Computed values

M08-SO gives Hg2V2O7 (C2/m) a calculated min. direct gap of 6.544 eV.
r²SCAN gives half-Heusler IrZrSb a calculated min. direct gap of 2.055 eV. In the lab, IrZrSb (F-43m) shows a smallest direct gap of 1.9 eV (powder, diffuse reflectance).
DD-RSH-CAM gives SrPb5Te6 (C2/m) (+4.5% biaxial strain in the (010) plane, other dimensions held) a calculated min. direct gap of 1.491 eV.
GGA-PBEsol gives Hg3BeS4 (I-42m, No. 121) (-0.5% biaxial strain parallel to (001)) a calculated min. direct gap of 0.432 eV.
LAK gives CuRb3I2 (Immm, No. 71) (in the Rb3AuI2 lattice) a calculated min. direct gap of 2.563 eV.
HSEsol predicts that Al2BAs3 (P3m1, No. 156) (ε_[0001] = +1%, uniaxial) has a calculated min. direct gap of 1.185 eV.
r2SCAN+SOC gives hexagonal GeSb4Te7 (ε_[11-20] = +1.5%, uniaxial) (remark: doubtful: the gap is so narrow that the bands may be crossed or inverted) a calculated min. direct gap of 0.025 eV.
r²SCAN predicts that KB2AsO6 (R-3, No. 148) has a calculated min. direct gap of 4.748 eV.
GGA-PBEsol gives AlBP2 (P3m1, No. 156) (in the GaBP2 lattice) a calculated min. direct gap of 0.769 eV.
HSE predicts that ordered Ga0.2Al0.8P0.2As0.8 (Imm2, No. 44) (external pressure of 6 GPa) has a calculated min. direct gap of 2.095 eV.
r²SCAN predicts that Cd2HgZnSTe3 (Amm2) has a calculated min. direct gap of 0.183 eV.
HSE gives InKF2Cl2 (P4/mmm, No. 123) a calculated min. direct gap of 5.056 eV and a 50th-percentile optical transition energy of 11.84 eV.
HISS+SOC gives ordered GaP0.4As0.4Sb0.2 (I-4m2, No. 119) a calculated min. direct gap of 1.457 eV.
HSE predicts that 2H-AlAgO2 (ε_[1-100] = +0.75%, uniaxial) has a calculated min. direct gap of 4.143 eV.
HISS predicts that CaClI (C2/m) has a calculated min. direct gap of 5.819 eV.
HSE predicts that Li2RbP (R-3m, No. 166) has a calculated min. direct gap of 1.267 eV and a harmonic average of the effective mass of holes over crystal directions of 0.462 mₑ.